Task: estimate the PET-OMat-S (machine-learned potential) result for tetragonal Ni1 Ru1 W2 in P4/mmm, no. 123.
Answer: shear modulus (VRH average) 119.8 GPa, E_VRH 313.8 GPa, C11 353.9 GPa, C12 265.8 GPa, C13 203.4 GPa and C33 418.1 GPa

Q: What does MACE-MPA-0 (machine-learned potential) give for tetragonal Fe1 Ni12 Pd3 in P4/mmm, no. 123?
A: The shear modulus (VRH average) is 89.38 GPa, the E_VRH is 232.9 GPa, the C11 is 270.7 GPa, the C12 is 158.8 GPa, the C13 is 160.4 GPa and the C33 is 270.8 GPa.

Task: estimate the rev-vdW-DF2 result for rhombohedral Ca2 Cl6 Mn1 in R3̄, no. 148.
Answer: shear modulus (VRH average) 10.50 GPa, E_VRH 26.68 GPa, C11 53.14 GPa, C12 15.16 GPa, C13 9.22 GPa and C33 20.75 GPa

Q: What does MACE-MPA-0 (machine-learned potential) give for tetragonal As1 La1 O1 Pt1 in P4/nmm, no. 129?
A: The shear modulus (VRH average) is 30.15 GPa, the E_VRH is 81.08 GPa, the C11 is 155.5 GPa, the C12 is 72.35 GPa, the C13 is 71.92 GPa and the C33 is 84.93 GPa.

Q: What does SevenNet-0 (machine-learned potential) give for hexagonal Cu2 Mg1 Y1 in P6₃/mmc, no. 194?
A: The shear modulus (VRH average) is 27.08 GPa, the E_VRH is 72.53 GPa, the C11 is 99.90 GPa, the C12 is 54.87 GPa, the C13 is 60.61 GPa and the C33 is 134.1 GPa.

Q: What does MACE-MPA-0 (machine-learned potential) give for monoclinic Al5 Ni2 Ti1 in P2/m, no. 10?
A: The shear modulus (VRH average) is 48.02 GPa, the E_VRH is 126.9 GPa, the ν (Hill average) is 0.321, the longitudinal sound velocity v_l (polycrystalline) is 6.434 km s⁻¹, the shear sound speed (polycrystalline) is 3.302 km s⁻¹ and the θ_D^el is 455.3 K.

Task: estimate the MACE-MPA-0 (machine-learned potential) result for orthorhombic Mg1 S1 Se2 Zn2 in Imm2, no. 44.
Answer: shear modulus (VRH average) 23.61 GPa, E_VRH 62.09 GPa, ν (Hill average) 0.315, longitudinal sound velocity v_l (polycrystalline) 4.650 km s⁻¹, shear sound speed (polycrystalline) 2.417 km s⁻¹ and θ_D^el 280.6 K

Task: estimate the MACE-MPA-0 (machine-learned potential) result for tetragonal Cu1 Pd5 Ti2 in I4/mmm, no. 139.
Answer: shear modulus (VRH average) 81.22 GPa, E_VRH 211.5 GPa, C11 314.9 GPa, C12 94.30 GPa, C13 132.6 GPa and C33 257.2 GPa

Task: estimate the MACE-MPA-0 (machine-learned potential) result for tetragonal bismuth(III) arsenate in I4₁/amd, no. 141.
Answer: shear modulus (VRH average) 37.25 GPa, E_VRH 99.94 GPa, C11 175.2 GPa, C12 28.38 GPa, C13 80.29 GPa and C33 266.9 GPa

Task: estimate the PET-OMat-S (machine-learned potential) result for HfSiO4 in Cmmm.
Answer: shear modulus (VRH average) 130.8 GPa, E_VRH 332.1 GPa, ν (Hill average) 0.270, longitudinal sound velocity v_l (polycrystalline) 7.566 km s⁻¹, shear sound speed (polycrystalline) 4.250 km s⁻¹ and θ_D^el 646.2 K
In the lab, HfSiO4 (I41/amd) shows a Young's modulus of 297 GPa (powder, nanoindentation).

Q: What does SevenNet-l3i5 (machine-learned potential) give for orthorhombic Ba1 O3 Zn2 in Immm, no. 71?
A: The shear modulus (VRH average) is 45.70 GPa, the E_VRH is 120.2 GPa, the ν (Hill average) is 0.315, the longitudinal sound velocity v_l (polycrystalline) is 5.197 km s⁻¹, the shear sound speed (polycrystalline) is 2.699 km s⁻¹ and the θ_D^el is 373.6 K.

Q: What does PET-MAD-S 1.6 (machine-learned potential) give for PbCdSe2 in C2/m?
A: The shear modulus (VRH average) is 25.16 GPa, the E_VRH is 65.41 GPa, the ν (Hill average) is 0.300, the longitudinal sound velocity v_l (polycrystalline) is 3.405 km s⁻¹, the shear sound speed (polycrystalline) is 1.821 km s⁻¹ and the θ_D^el is 204.1 K.

Q: What does SevenNet-0+D3(BJ) (machine-learned potential) give for LiTaO2 in P63/mmc?
A: The shear modulus (VRH average) is 54.15 GPa, the E_VRH is 147.7 GPa, the C11 is 317.3 GPa, the C12 is 209.4 GPa, the C13 is 91.53 GPa and the C33 is 255.0 GPa.

Task: estimate the PET-OMAD-S (machine-learned potential) result for monoclinic Al1 As2 Ga4 N3 in Cm, no. 8.
Answer: shear modulus (VRH average) 60.83 GPa, E_VRH 155.4 GPa, ν (Hill average) 0.278, estimated Vickers hardness (empirical correlation) 9.186 GPa, longitudinal sound velocity v_l (polycrystalline) 5.971 km s⁻¹ and shear sound speed (polycrystalline) 3.313 km s⁻¹

Q: What does PET-OMat-S (machine-learned potential) give for hexagonal Ir7 Pd2 in P6̄2m, no. 189 (at the lattice parameters of Ni₇Pd₂)?
A: The shear modulus (VRH average) is 209.8 GPa, the E_VRH is 576.1 GPa, the C11 is 1108 GPa, the C12 is 676.4 GPa, the C13 is 506.1 GPa and the C33 is 1225 GPa.

Task: estimate the SevenNet-l3i5 (machine-learned potential) result for tetragonal F2 In1 Mo1 O1 in P4/mmm, no. 123.
Answer: shear modulus (VRH average) 21.50 GPa, E_VRH 60.72 GPa, C11 179.2 GPa, C12 60.81 GPa, C13 69.92 GPa and C33 304.0 GPa